DFT results

When ZnRhSi2 (P4/nmm) (+4.5% uniaxial strain along [010], other dimensions held) is calculated with PET-OMAD-S (machine-learned potential), the E$_{strain}$ is 12.54 meV atom⁻¹ and the uniaxial stress (tension positive) is 6.225 GPa.

We ran PBEsol on WCrSi$_{4}$C$_{6}$ (P3m1, no. 156) (under biaxial strain of +2.4% in the (0001) plane) and found that its unit-cell parameter a is 3.164 Å, its cell length c is 15.64 Å, its crystal density is 5.147 g/cm^3, its mean nearest-neighbour distance is 1.927 Å, its shortest center-to-vertex distance in the Si coordination polyhedron is 1.906 Å and its distance from Si to its farthest first-shell neighbor is 1.940 Å.

We ran optB86b-vdW on CS$_{2}$ (P4$_{2}$/mnm, no. 136) and found that its polycrystalline shear modulus in the Voigt-Reuss-Hill approximation is 1.83 GPa, its E$_{Hill}$ is 5.00 GPa, its elastic constant C$_{11}$ is 6.57 GPa, its elastic constant C$_{12}$ is 6.09 GPa and its elastic constant C$_{13}$ is 5.07 GPa.

We ran PET-MAD-S 1.6 (machine-learned potential) on Y$_{3}$AsS (P2$_{1}$/m, no. 11) and found that its bulk modulus B is 68 GPa.

We ran PBEsol+U+SOC on PuF$_{3}$ (P6$_{3}$/mmc, no. 194) and found that its maximum site-projected spin moment is 4.702 μB and its largest absolute orbital contribution to an atom's magnetic moment is 2.597 μB.

When Sn$_{3}$CdS$_{4}$ (P$\bar{4}$3m, no. 215) is calculated with r²SCAN, the lowest photon energy hν with α ≥ 10 μm⁻¹ is 1.718 eV, the R(589 nm) is 30.03 %, the 589 nm refractive index is 3.084, the k at 589 nm is 0.975, the 193 nm refractive index is 1.351 and the k at 193 nm is 2.204.

We ran rVV10 on C$_{28}$H$_{30}$O$_{2}$S$_{2}$ (P$\bar{1}$, no. 2) (at p = 2 GPa) and found that its reciprocal of the direction-averaged inverse hole effective mass is 1.701 m_0.

When Mn$_{3}$Co$_{4}$Ge (P4/mmm, no. 123) is calculated with SOGGA, the formation energy per atom is -0.11 eV per atom.

We ran PBEsol on Ge$_{6}$Si$_{5}$C$_{5}$ (Cm, no. 8) (at p = 4 GPa) and found that its unit-cell parameter a is 13.55 Å, its unit-cell edge length b is 3.058 Å, its cell length c is 12.58 Å, its crystal density is 4.704 g/cm^3, its mean nearest-neighbour distance is 1.929 Å and its shortest center-to-vertex distance in the Si coordination polyhedron is 1.847 Å.

We ran r2SCAN+D4 on BaP$_{2}$O$_{4}$H$_{4}$ (Ccce, no. 68) ([001] axis strained uniaxially by +0.5%) and found that its reciprocal of the direction-averaged inverse hole effective mass is 1.510 m_0.

When foordite (SnNb$_{2}$O$_{6}$) (-3.6% uniaxial deformation along [100], cell otherwise fixed) is calculated with HSE06, the theoretical lowest direct bandgap is 2.459 eV.

When Sr2Cd3ZnGa4 (P-4m2) is calculated with AM05 (remark: doubtful: it includes the strain energy of another functional's geometry), the formation energy per atom is -0.29 eV per atom.

We ran PBEsol on TaVSe5 (P-1) and found that its average volume per atom is 21.1 Å3/atom.

When PtGe$_{2}$ (Pnnm, no. 58) is calculated with LDA, the density of states within about 0.2 eV of the Fermi energy is 0.365 states/eV per atom.

When Zr3Sn (P63/mmc) is calculated with r2SCAN+rVV10, the average volume per atom is 22.1 Å3/atom. When Zr3Sn (Pm-3n) is measured, the volume is 22.31 Å³/atom (diffraction).

We ran HSE06 on WO$_{3}$ (P$\bar{4}$2$_{1}$m, no. 113) (under biaxial strain of +1% in the (110) plane) and found that its theoretical lowest direct bandgap is 2.413 eV, its E$_{strain}$ is 1.820 meV atom⁻¹ and its average in-plane stress (σ$_{xx}$ + σ$_{yy}$)/2 (tensile > 0) is 2.388 GPa. Experimentally, unstrained WO3 (P21/c) has a smallest direct gap of 3.5 eV (direct optical gap, photoelectrochemical).

When Lu$_{2}$ScAlO$_{6}$ (C2/m, no. 12) is calculated with MACE-MPA-0 (machine-learned potential), the formation energy per atom is -3.55 eV per atom.

When TaW$_{7}$ (P4/mmm, no. 123) is calculated with GFN1-xTB (tight binding), the average volume per atom is 16.6 Å3/atom.

When Mo4SSe3Te4 (Cm) (at 6 GPa) is calculated with r2SCAN+rVV10, the distance from S to its farthest first-shell neighbor is 2.414 Å and the volume strain ε$_{V}$ is -9.848 %.

When NbMo4Co (F-43m) (on the lattice of NbFe4Co) is calculated with PBEsol, the bulk modulus B is 637 GPa.

We ran PET-OMAD-S (machine-learned potential) on Pt$_{2}$CuZn (Pmmm, no. 47) and found that its bulk modulus B is 195 GPa.

We ran PBEsol on PbHg$_{2}$SSe$_{2}$ (P3m1, no. 156) and found that its formation energy per atom is -0.24 eV per atom.

We ran LDA on Mg$_{2}$Ge$_{2}$Se$_{3}$Te$_{3}$ (Cm, no. 8) and found that its density of states within about 0.2 eV of the Fermi energy is 0.159 states/eV per atom.

When HgIn$_{4}$Sb$_{4}$S (R3m, no. 160) is calculated with PBEsol, the average volume per atom is 32.9 Å3/atom.

We ran HSE06 on Cd$_{2}$GeSiN$_{4}$ (I$\bar{4}$2m, no. 121) (under biaxial strain of +3% in the (001) plane, other dimensions fixed) and found that its theoretical E$_{g}$ is 1.35 eV.

We ran r²SCAN on Zr$_{4}$N$_{2}$SbS (P$\bar{6}$m2, no. 187) and found that its formation energy per atom is -1.55 eV per atom.

When PoBiBr (P3m1) is calculated with r2SCAN+D3(BJ), the polycrystalline shear modulus in the Voigt-Reuss-Hill approximation is 13.33 GPa, the E$_{Hill}$ is 33.82 GPa, the elastic constant C$_{11}$ is 53.42 GPa, the elastic constant C$_{12}$ is 15.62 GPa and the elastic constant C$_{13}$ is 14.77 GPa.

We ran r²SCAN on Ir$_{2}$Cu$_{3}$Al$_{3}$ (P3m1, no. 156) and found that its average volume per atom is 14.3 Å3/atom.

We ran HSE06 on PbZn$_{5}$Se$_{2}$Te$_{4}$ (P3m1, no. 156) (same cell size and shape as HgZn$_{5}$Se$_{2}$Te$_{4}$) and found that its theoretical lowest direct bandgap is 1.602 eV.

When URuB4 (Cmmm) is calculated with MS-B86bl, the average volume per atom is 9.9 Å3/atom.

When V$_{4}$Mo$_{3}$Cu (P4/mmm, no. 123) is calculated with PBEsol, the density of states within about 0.2 eV of the Fermi energy is 1.012 states/eV per atom.

When CoNi$_{4}$Cu$_{3}$ (P2/m, no. 10) is calculated with HISS (remark: doubtful: the run may have ended in a false, metastable or unconverged electronic or spin state), the net spin moment is 0.71 μ_B/atom.